DFT-LDA run on RuCoAl (0 0 1) in Cmcm, no. 63, 8.5 Å thick film finished: magnetic moment = 0.57 μ_B/atom
HSE06 hybrid DFT run on FeIr2 in C2/m (remark: not the ground state) finished: magnetic moment = 1.26 μ_B/atom
PBEsol+SOC run on Mg2FeGa3 (10-10) in P63/mmc, no. 194, 4.5 Å thick film finished: magnetic moment = 0.33 μ_B/atom
BEEF-vdW run on UCu2Ge2 in I4/mmm, (100) surface, 6.0 Å film finished: magnetic moment = 0.62 μ_B/atom
HSE06 hybrid DFT run on Fe8Si in I4/mmm, (110) surface, 10.3 Å film finished: magnetic moment = 2.54 μ_B/atom
r2SCAN meta-GGA run on MnIr4 (1 1 0) in I4/m, no. 87, 12.7 Å thick film (remark: not the ground state) finished: magnetic moment = 0.75 μ_B/atom
r2SCAN meta-GGA run on WIr2Co in Ama2, no. 40 finished: magnetic moment = 0.30 μ_B/atom
r2SCAN meta-GGA run on MnCu2Ga in Fm-3m finished: magnetic moment = 0.96 μ_B/atom
DFT-LDA run on Pd5Ni (1 1 0) in P4/mmm, no. 123, 3.8 Å thick film finished: magnetic moment = 0.31 μ_B/atom
vdW-DF2 run on CoNi3 in P4/mmm, (110) surface, 3.5 Å film finished: magnetic moment = 0.97 μ_B/atom
DFT-LDA run on TiAu3Zn2 (1 1 0) in P4/mmm, no. 123, 10.8 Å thick film finished: magnetic moment = 0.10 μ_B/atom
HSE12s run on Fe2Pd6Ag in C2/m finished: magnetic moment = 0.89 μ_B/atom
DFT (PBEsol) run on CrCo2Ge (1 1 0) in Fm-3m, no. 225, 8.0 Å thick film finished: magnetic moment = 0.67 μ_B/atom
HSE06 hybrid DFT run on Fe3S4 in C2/m finished: magnetic moment = 0.64 μ_B/atom; vs experimental value: Fe3S4 (Fd-3m): net moment 0.534 μB/atom (at 5 K, from the saturation magnetisation, on a powder of microcrystals)
HSE06 hybrid DFT run on CoNi2Zn (11-20) in R-3m, no. 166, 3.8 Å thick film (remark: doubtful: the run may have ended in a false, metastable or unconverged electronic or spin state) finished: magnetic moment = 0.92 μ_B/atom
PBEsol+SOC run on Ba2La2CoTe2O12 in R-3, no. 148 finished: magnetic moment = 0.16 μ_B/atom; vs experimental value: saturation moment per atom 0.1105 μB (powder, in a saturating field, 1.3 K, pulsed-field magnetisation)
DFT (PBEsol) run on manganese selenide (10-10) in P63mc, no. 186, 3.6 Å thick film (remark: not the ground state; doubtful: the k-mesh, or the interpolation on it, may be too coarse) finished: magnetic moment = 2.48 μ_B/atom
HSE06 hybrid DFT run on La2Fe2O3S2 (1 0 0) in I4/mmm, no. 139, 7.9 Å thick film (remark: doubtful: the run may have ended in a false, metastable or unconverged electronic or spin state) finished: magnetic moment = 0.59 μ_B/atom
DFT (PBEsol) run on Fe2BiSbO8 in Immm, no. 71 (remark: not the ground state) finished: magnetic moment = 0.40 μ_B/atom
OFR2 run on In2MnMoO6 in R3, no. 146 finished: magnetic moment = 0.70 μ_B/atom
HSE06 hybrid DFT run on Eu2RuH6 in Fm-3m, no. 225 finished: magnetic moment = 1.56 μ_B/atom
HSE06 hybrid DFT run on SrReF6 in Fm-3m, (110) surface, 9.2 Å film finished: magnetic moment = 0.38 μ_B/atom
HISS run on LiCrGe2O6 in C2/c finished: magnetic moment = 0.30 μ_B/atom
DFT (PBEsol) run on Co3Pt3Ni2 (1 0 0) in Immm, no. 71, 5.4 Å thick film finished: magnetic moment = 1.07 μ_B/atom